Computed values

strontium pyrophosphate (C2/m), shear strain of +3.38% between the [001] and [010] directions | PBEsol | calculated E_g (direct): 5.186 eV
boron monoselenide (R-3m), under biaxial strain of +1.6% in the (0001) plane | HSE06+D3(BJ) | calculated E_g (direct): 3.685 eV | ΔE vs. the undeformed cell: 7.005 meV atom⁻¹ | average in-plane stress (σ_xx + σ_yy)/2 (tensile > 0): 4.561 GPa
CdHg2Zn2Se5 (I-4m2) | HSE03 | calculated E_g (direct): 0.783 eV
CsRb2As (Fm-3m) | HSE06 | calculated E_g (direct): 1.353 eV
MgHgGe2As4 (I-4) | HSE06 | calculated E_g (direct): 0.638 eV
NaLi2Zr3Rh3Sn3 (Imm2), at 12 GPa | HISS | calculated E_g (direct): 2.062 eV
InGaBP3 (P3m1), -3% uniaxial strain along [0001] | HSE06 | calculated E_g (direct): 0.822 eV
LiNaO (P4/nmm) | GW (G₀W₀@HSE06) | calculated E_g (direct): 4.645 eV
chalcopyrite MgSiN2 (I-42d) | SOGGA | calculated E_g (direct): 3.458 eV; vs lab value: MgSiN2 (Pna21): smallest direct gap 6.35 eV (film, optical transmittance)
InGa2P2As (I-4m2), pressurized to 1 GPa | evGW0@r2SCAN | calculated E_g (direct): 1.815 eV
monoclinic copper germanium sulfide (Cc), under biaxial strain of +1.5% in the (010) plane | HSE06 | calculated E_g (direct): 1.260 eV | ΔE vs. the undeformed cell: 3.666 meV atom⁻¹ | average in-plane stress (σ_xx + σ_yy)/2 (tensile > 0): 2.065 GPa; vs lab value: unstrained Cu2GeS3 (Cc): band gap 1.59 eV (exciton photoluminescence)
SrNbNO2 (P4mm), shear strain of +4.5% between the [100] and [001] directions | WC | calculated E_g (direct): 1.880 eV; vs lab value: unstrained SrNbNO2 (perovskite, I4/mcm): band gap 1.8 eV (powder, UV-vis diffuse reflectance spectroscopy)
stannite Cu2ZnSiTe4, under biaxial strain of +1.2% in the (100) plane | HISS+SOC | calculated E_g (direct): 1.272 eV | ΔE vs. the undeformed cell: 1.792 meV atom⁻¹ | average in-plane stress (σ_xx + σ_yy)/2 (tensile > 0): 0.891 GPa; vs lab value: unstrained Cu2ZnSiTe4 (stannite, I-42m): band gap 1.47 eV (300 K, direct)
ZrPt3S8 (P-3m1), on the lattice of Hf3ZrS8 | HSE06+D3(BJ) | calculated E_g (direct): 1.559 eV
Sr2SH2 (P-3m1), cell parameters taken from Ba2SH2 | r2SCANh | calculated E_g (direct): 4.165 eV
Cd4PbS5 (R3m) | PBEsol | calculated E_g (direct): 1.261 eV
InGa2Al3As6 (P3m1) | HSE06 | calculated E_g (direct): 1.221 eV
MgCd2O3 (Immm) | PBEsol | calculated E_g (direct): 0.915 eV
AgZn3InS5 (P1), pressurized to 1 GPa | DSH | calculated E_g (direct): 3.028 eV
ordered Zr0.75Ti0.25S2 (R-3m), pressurized to 4 GPa | optB86b-vdW (remark: doubtful: the gap is so narrow that the bands may be crossed or inverted) | calculated E_g (direct): 0.018 eV
Ba2TlTaO6 (Fm-3m) | r2SCANh | calculated E_g (direct): 4.029 eV
hexagonal-diamond Ge (P63/mmc), +1.5% shear strain between [0001] and [11-20] | rSCAN (remark: doubtful: the gap is so narrow that the bands may be crossed or inverted) | calculated E_g (direct): 0.056 eV
Ba3SiS5 (I4/mcm) | HSE06 | calculated E_g (direct): 3.197 eV | m_h* (harmonic average over directions): 0.646 m_e
nitrogen (P6_3/mmc), pressurized to 1 GPa | LAK | calculated E_g (direct): 7.345 eV; vs lab value: N2 (Pa-3): optical gap 8.5 eV (film, 6 K, VUV absorption)
YScIn2N4 (P4mm), under biaxial strain of +2% in the (001) plane | PBEsol | calculated E_g (direct): 0.639 eV
Cd8S6SeTe (R3m), +2% uniaxial strain along [0001], other dimensions held | r²SCAN (remark: doubtful: the gap is so narrow that the bands may be crossed or inverted) | calculated E_g (direct): 0.039 eV
K2CaSn2S4 (C2/m), under biaxial strain of +2.4% in the (100) plane | r2SCAN0+SOC | calculated E_g (direct): 2.387 eV
Mg2CdP2 (P3m1) | PBEsol | calculated E_g (direct): 0.946 eV
Cs4BiAsSb4 (Fmm2) | PBEsol | calculated E_g (direct): 0.336 eV
Pb2CdSn2S5 (R-3m) | PBEsol (remark: doubtful: the gap is so narrow that the bands may be crossed or inverted) | calculated E_g (direct): 0.109 eV
BaCdO2 (Pnma) | HISS | calculated E_g (direct): 3.072 eV
CdIn2SiO6 (R-3) | HSE06 | calculated E_g (direct): 3.105 eV